DFT results

DFT-PBEsol run on monoclinic ordered Sc2P0.5As0.5Bi (space group P2/m, No. 10), P2/m ordering, 46% unlike pairs finished: volume = 22.3 Å³ per atom
DFT-HSE06 run on hexagonal PtSn finished: volume = 20.2 Å³ per atom [experimental value: volume 19.91 Å³/atom (diffraction)]
r²SCAN+rVV10 run on monoclinic HfSeTaTe3 (space group Pm, No. 6) finished: volume = 27.5 Å³ per atom
DFT-PBEsol run on tetragonal Ni4Si6Y (space group I-42m, No. 121) finished: volume = 13.9 Å³ per atom